When Ni₂CuAl₂ (space group P3m1, No. 156) is calculated with HSE06, the ΔE_f is -0.37 eV per atom.

We ran r2SCAN on Mn2CoZn (space group P4mm) and found that its magnetization M is 2.20 μB per atom.

When Cd₂Pb₃S₃Se₂ (space group Imm2, No. 44) (in the Cd₂Hg₃S₃Se₂ lattice) is calculated with r2SCAN (remark: without LO-TO splitting), the highest Γ-point phonon frequency is 338 cm⁻¹.

When MgCd₂O₃ (space group Cc, No. 9) is calculated with PBEsol, the calculated E_gap is 0.56 eV.

We ran MACE-MPA-0 (machine-learned potential) on ordered Ga₀.₂₅Al₀.₇₅As₀.₂₅Sb₀.₇₅ (space group P3m1, No. 156) (remark: without LO-TO splitting) and found that its highest Γ-point phonon frequency is 317 cm⁻¹.

When YAgCu (space group I4mm, No. 107) is calculated with optB88-vdW, the average DOS within approximately ±0.2 eV of the Fermi level is 0.434 states/eV per atom and the average Fermi velocity is 5.614 10⁵ m/s.

We ran r2SCAN on Li2BaSe2 (space group I4/mmm) and found that its orientationally averaged effective hole mass (harmonic average) is 0.652 m_0.

We ran PBEsol on ZrTi3N4O2 (space group Amm2) (remark: doubtful: it relaxed to a cell whose proportions differ from the given one's by over 8%) and found that its orientationally averaged effective hole mass (harmonic average) is 0.503 m_0, its G_VRH is 41.50 GPa, its VRH-averaged elastic modulus E is 115.2 GPa, its highest Gamma-point phonon wavenumber of the calculated cell is 874.9 cm⁻¹, its E_mix (ref. Zr₂N₂O and Ti₂N₂O, both I4/mmm) is 22.75 meV/atom and its Poisson's ratio (Hill) is 0.388.

When ordered CaGe₂As₀.₅P₁.₅ (space group Pm, No. 6) ([010], [001] shear strain component = +6.75%) is calculated with r²SCAN+rVV10 (remark: without LO-TO splitting), the highest Γ-point phonon frequency is 324 cm⁻¹.

We ran HSE06 on CdSnN₂ (space group I4̄2d, No. 122) (in the CdGeN₂ lattice) and found that its calculated E_gap is 1.02 eV.

We ran r2SCAN on SrO₂ (space group Cmcm, No. 63) and found that its lowest optical phonon frequency at Γ (imaginary shown as negative) is 94.01 cm⁻¹.

When Dy₄Ni₄BiSb₃ (space group P4̄3m, No. 215) is calculated with PET-OMat-S (machine-learned potential), the ΔE_f is -0.84 eV per atom.

We ran SevenNet-0 (machine-learned potential) on Ta₂CrMn (space group P4/mmm, No. 123) and found that its ΔE_f is -0.19 eV per atom.

When 15R-SiC (space group R3m, No. 160) (at 15 gigapascals) is calculated with PBEsol, the static dielectric constant κ is 10.3. Experimentally, SiC (15R, R3m) at ambient pressure has a static permittivity of 9.7 (in the basal plane).

When ScGa5N6 (space group P3m1) (on the lattice of ScAl5N6) is calculated with r²SCANh, the calculated lowest direct band-gap energy E_dir is 3.695 eV.

When CsHI₂ (space group C2/c, No. 15) is calculated with LDA, the ΔE_f is -1.07 eV per atom.

We ran GFN1-xTB (tight binding) on α-Ti (space group P63/mmc) (-0.5% uniaxial strain along [11-20]) and found that its lowest optical phonon frequency at Γ (imaginary shown as negative) is 151.4 cm⁻¹.

When CrNi₂PtN (space group P4/mmm, No. 123) is calculated with PET-OMat-S (machine-learned potential) (remark: doubtful: the cell and its end members may not have kept one structure), the E_mix (ref. Ni₃PtN and Cr₃PtN, both Pm3̄m) is -15.42 meV/atom.

We ran PET-OMAD-S (machine-learned potential) on HfMoN₂ (space group Pmma, No. 51) and found that its G_VRH is 153.0 GPa, its VRH-averaged elastic modulus E is 389.5 GPa, its Poisson's ratio (Hill) is 0.273, its speed of sound (longitudinal, polycrystalline) is 6.421 km s⁻¹, its polycrystalline shear wave velocity is 3.586 km s⁻¹ and its θ_D from the mean sound velocity is 541.9 K.

We ran r²SCAN+D3(BJ)-ATM on bismuthinite (Bi₂S₃) (space group Pnma, No. 62) ((100)-plane biaxial strain: +0.75%) and found that its mean atomic volume is 25.4 Å^3/atom. As measured, unstrained Bi2S3 (Pnma) has a volume of 24.91 Å³/atom (diffraction).

We ran SevenNet-0 (machine-learned potential) on Pt₂AuZn (space group Pmm2, No. 25) and found that its lowest optical phonon frequency at Γ (imaginary shown as negative) is 45.56 cm⁻¹.

We ran PBEsol on ordered Ba₃In₂As₀.₅P₃.₅ (space group P1, No. 1) (remark: doubtful) and found that its mean electronic dielectric constant ε_∞ is 10.25 and its polarization-averaged long-wavelength refractive index is 3.201.

When TiPtCu₂ (space group Cmcm, No. 63) is calculated with EAM (force field), the bulk modulus B is 138 GPa.

When Cs₂KRhF₆ (space group Fm3̄m, No. 225) is calculated with PBEsol, the lowest optical phonon frequency at Γ (imaginary shown as negative) is 58.87 cm⁻¹, the mean electronic dielectric constant ε_∞ is 2.560, the polarization-averaged long-wavelength refractive index is 1.600 and the signed birefringence (n_ε − n_ω) is 0.000.

We ran PET-MAD-S 1.6 (machine-learned potential) on BaMgPd2Al2 (space group P-3m1) and found that its bulk modulus B is 59 GPa.

We ran r2SCAN on ordered ZrAl₀.₅In₀.₅ (space group Pmmm, No. 47) and found that its electron-phonon coupling parameter is 0.443 and its electronic mean free path ℓ at 300 K is 6.361 nm.

We ran HISS on SrMgZn₂Si₂ (space group C2/m, No. 12) and found that its average DOS within approximately ±0.4 eV of the Fermi level is 0.102 states/eV per atom.

We ran HSE06 on TaZrCGe (space group P6̄m2, No. 187) and found that its mean atomic volume is 15.1 Å^3/atom.

When Hf2BSe (space group P63/mmc) is calculated with r2SCAN, the D_calc is 10.98 g cm⁻³, the mean NN distance is 2.484 Å, the cell length a is 3.533 Å, the c-axis lattice parameter is 12.51 Å and the average distance from the B site to its 6 nearest neighbors is 2.385 Å. Experimentally, it has a = 3.522 Å.

When Ag₂NiAl₃ (space group P4/mmm, No. 123) is calculated with SevenNet-0 (machine-learned potential) (remark: doubtful: it relaxed to a cell whose proportions differ from the given one's by over 8%; without LO-TO splitting), the highest Γ-point phonon frequency is 318 cm⁻¹.

When BaPb₃S₄ (space group Cmmm, No. 65) is calculated with EV93, the calculated lowest direct band-gap energy E_dir is 1.378 eV.

We ran PBEsol on ordered CaAl₂Se₁.₅S₂.₅ (space group P1, No. 1) and found that its highest Gamma-point phonon wavenumber of the calculated cell is 491.5 cm⁻¹ and its E_mix (ref. CaAl₂Se₄ and CaAl₂S₄, both Cccm) is 8.839 meV/atom.